We ran r²SCAN on GaAlInB2N5 (space group Cm) (-2.4% biaxial strain in the (001) plane, other dimensions held) and found that its calculated smallest direct gap is 2.522 eV. We ran LDA on Li5HF4 (space group R-3m) and found that its calculated smallest direct gap is 5.543 eV. We ran rVV10 on La2AlSbTe6 (space group Cm) and found that its calculated smallest direct gap is 0.795 eV. When α-V2O5 (space group Pmmn) is calculated with revM11, the calculated smallest direct gap is 9.623 eV. In the lab, it shows a smallest direct gap of 2.3 eV (powder, diffuse reflectance). When LiHg2AlSe4 (space group I-4) is calculated with HSE06, the calculated smallest direct gap is 1.833 eV. We ran LDA on Tl3In2Cl2Br3 (space group Cm) ((001) plane strained biaxially by +1.2%) and found that its calculated smallest direct gap is 1.177 eV. When CdZn4S4Se (space group Imm2) is calculated with PBEsol, the calculated smallest direct gap is 1.483 eV. When SiAsS (space group P-1) is calculated with DD-r2SCANH, the calculated smallest direct gap is 2.974 eV. We ran r²SCAN on CdZn3Se2Te2 (space group Cm) (+1.2% biaxial strain in the (001) plane) and found that its calculated smallest direct gap is 1.046 eV. We ran HSE03 on Cd2HgSSe2 (space group P3m1) and found that its calculated smallest direct gap is 0.691 eV and its hole mass (harmonic mean over directions) is 0.179 m_e. When InAlCl6 (space group C2) ((001) plane strained biaxially by +1%) is calculated with r2SCAN+D3(BJ), the calculated smallest direct gap is 4.401 eV. When Cd2GeTe4 (space group I-4) is calculated with SCAN, the calculated smallest direct gap is 0.787 eV. We ran HSE06 on TlNbO3 (space group R3m) and found that its calculated smallest direct gap is 2.746 eV. When BaCN2 (space group R-3m) (-0.5% biaxial strain in the (0001) plane) is calculated with LC-ωPBE, the calculated smallest direct gap is 10.35 eV. When Mg3Zn4S7 (space group R3m) is calculated with RS-DDH+SOC, the calculated smallest direct gap is 3.770 eV. When MgHgS2 (space group P3m1) (ε = +2.25% along [1-100], all other strain components zero) is calculated with DD-RSH-CAM, the calculated smallest direct gap is 1.946 eV. We ran GW (G0W0 from HSE06) on GaAl4Sb2As3 (space group R3m) and found that its calculated smallest direct gap is 1.175 eV. We ran HSE06 on Rb2PdH6 (space group Fm-3m) (-0.8% [110] uniaxial strain) and found that its calculated smallest direct gap is 4.487 eV. We ran LDA on Cd2SnO4 (space group Pbam) (strained +1.2% in shear between [001] and [010]) and found that its calculated smallest direct gap is 0.507 eV. When MgZnSe2 (space group R-3m) ((10-10) plane strained biaxially by -2.4%) is calculated with HSE06, the calculated smallest direct gap is 1.549 eV. When BaTeI (space group Immm) is calculated with r2SCAN0, the calculated smallest direct gap is 2.823 eV. When SrZnO2 (space group R-3m) is calculated with LDA, the calculated smallest direct gap is 2.891 eV. Experimentally, SrZnO2 (Pnma) has a band gap of 3.95 eV (nanostructure, optical absorption edge). We ran DD-RSH-CAM on SOBr2 (space group P21/m) and found that its calculated smallest direct gap is 4.803 eV. We ran DD-RSH-CAM on SrLa2ZrO6 (space group R3) and found that its calculated smallest direct gap is 7.335 eV. When BeTlAlSe4 (space group I-4) is calculated with HSE06, the calculated smallest direct gap is 1.640 eV. We ran SCAN0 on CsNa2Sb (space group R-3m) and found that its calculated smallest direct gap is 1.626 eV. When Na2Mg2PAs (space group P4mm) is calculated with LDA, the calculated smallest direct gap is 1.219 eV. When Ag2InAlO4 (space group P-3m1) is calculated with LDA, the calculated smallest direct gap is 1.437 eV. When GaBP2 (space group P-4m2) (under 2 GPa) is calculated with evGW0@r2SCAN, the calculated smallest direct gap is 1.613 eV. We ran vdW-DF on scheelite-type BaMoO4 (space group I41/a) and found that its calculated smallest direct gap is 3.774 eV. Experiment gives it an optical gap of 4.43 eV (at an unstated temperature, by optical absorption, on a single crystal). We ran HSE06 on SiC (space group I212121) (under 10 GPa) (remark: doubtful: the k-points may have missed a band edge, or a crossing of bands) and found that its calculated smallest direct gap is 0.166 eV. In experiments on SiC (cubic, F-43m) at ambient pressure, the smallest direct gap is 6.0 eV (300 K). When RaSrSeTe (space group R3m) is calculated with SCAN, the calculated smallest direct gap is 2.611 eV.